DFT results

2H-SnS2 (P-3m1, #164), 2D sheet, 1L; PBE+D3(BJ); E_vac − E_CBM 5.20 eV [measured: SnS2 (P-3m1): electron affinity = 4.16 eV (single crystal, 300 K, slight surface contamination, possible band bending, XPS and IPES)]
(11-20) trigonal In2AlAs3 surface (P3m1, #156), 6.4 Å thick film; revPBE; E_vac − E_CBM 4.44 eV
monoclinic InSe (C2/m, #12), 2D sheet, 1L; HSE06@PBE; E_vac − E_CBM 3.44 eV [measured: InSe (layered, R3m): electron affinity = 4.45 eV (few layers)]
(100) tetragonal SnSiO4 surface (P-42_1m, #113), 4.5 Å thick film; LDA; E_vac − E_CBM 5.79 eV
(0001) rhombohedral SiGe surface (R-3m, #166), H-passivated thin film, t = 19.2 Å; HSE06@PBE; E_vac − E_CBM 3.44 eV
(110) CdTe surface, 11.7 Å thick film; PBE0@PBE; E_vac − E_CBM 3.50 eV [measured: CdTe (F-43m): electron affinity = 4.5 eV (300 K)]
HfPtS2Se2 (Pm), sheet, 2 layers; rev-vdW-DF2 (remark: doubtful); E_vac − E_CBM 5.74 eV
M'-YTaO4 (P2/c), (010) surface, 10.8 Å film; PBEsol; E_vac − E_CBM 3.49 eV
trigonal Ga2SeS (P-3m1, #164), 2D sheet, 1L; PBE (remark: doubtful); E_vac − E_CBM 3.66 eV
SnGeSeTe (R3m), (11-20) surface, 6.3 Å film; LDA; E_vac − E_CBM 4.31 eV
GeHfO3, 2D sheet; PBE0@PBE; E_vac − E_CBM 2.08 eV
(110) cubic HgTe surface (F-43m, #216), 9.2 Å thick film; PBE; E_vac − E_CBM 4.21 eV [measured: HgTe (F-43m): electron affinity = 5.5 eV]
(11-20) delafossite AuAlO2 surface (R-3m, #166), 7.2 Å thick film; PBEsol; E_vac − E_CBM 3.93 eV
(100) monoclinic GeSiN2O surface (P2_1, #4), 14.4 Å thick film; r²SCAN+rVV10; E_vac − E_CBM 3.52 eV
(100) orthorhombic Sr2Ca2SiGe surface (Pmn2_1, #31), 9.8 Å thick film; PBE; E_vac − E_CBM 2.57 eV
(110) zincblende AlN surface, 6.2 Å thick film; HSE06@PBE; E_vac − E_CBM 2.92 eV [measured: AlN (phase not stated): electron affinity = 1.9 eV (clean surface, approximate)]
Li2HCl (R-3m), (11-20) surface, 15.0 Å film; PBE; E_vac − E_CBM 1.82 eV
LiSbSe2 (Cm), (010) surface, 11.2 Å film; LDA; E_vac − E_CBM 4.71 eV
Cs2PtBr6, (110) surface slab, around 8 Å in thickness; r²SCAN+rVV10; E_vac − E_CBM 4.82 eV
1T-HfS2 (P-3m1, #164), 2D sheet, number of layers: 4; PBE+D3(BJ); E_vac − E_CBM 5.22 eV
monoclinic W2Se3S (Cm, #8), 2D sheet, 1L; vdW-DF (remark: doubtful); E_vac − E_CBM 3.63 eV
KTlCl2 (P-3m1), (10-10) surface, 7.5 Å film; LDA; E_vac − E_CBM 2.81 eV
TiS3 (P21/m), sheet, 1 layer; HSE06; E_vac − E_CBM 4.72 eV
(10-10) hexagonal HgZnSe2 surface (P6_3mc, #186), 7.2 Å thick film; PBEsol; E_vac − E_CBM 4.64 eV
(001) Ge surface, H-passivated thin film, t = 4.3 Å; LDA; E_vac − E_CBM 3.23 eV
Na3In2CoO6 (C2/m), (010) surface, 4.7 Å film; r2SCAN; E_vac − E_CBM 3.02 eV
monoclinic HfSSe (P2_1/m, #11), 2D sheet, number of layers: 3; rev-vdW-DF2; E_vac − E_CBM 5.25 eV
(11-20) 2H-CuGaO2 surface (P6_3/mmc, #194), 5.9 Å thick film; PBEsol; E_vac − E_CBM 4.15 eV
(0001) α-Al2O3 surface (R-3c, #167), 8.7 Å thick film; r2SCAN; E_vac − E_CBM 1.40 eV [measured: Al2O3 (phase not stated): electron affinity = 1.35 eV]
Bi2BrCl5, 2D sheet; PBEsol (remark: doubtful); E_vac − E_CBM 4.25 eV
MgZnSe2 (R3m), (11-20) surface, 10.2 Å film; PBEsol+D3(BJ); E_vac − E_CBM 3.76 eV
MgZnO2 (P4/mmm), (110) surface, 6.4 Å film; vdW-DF-C09; E_vac − E_CBM 3.18 eV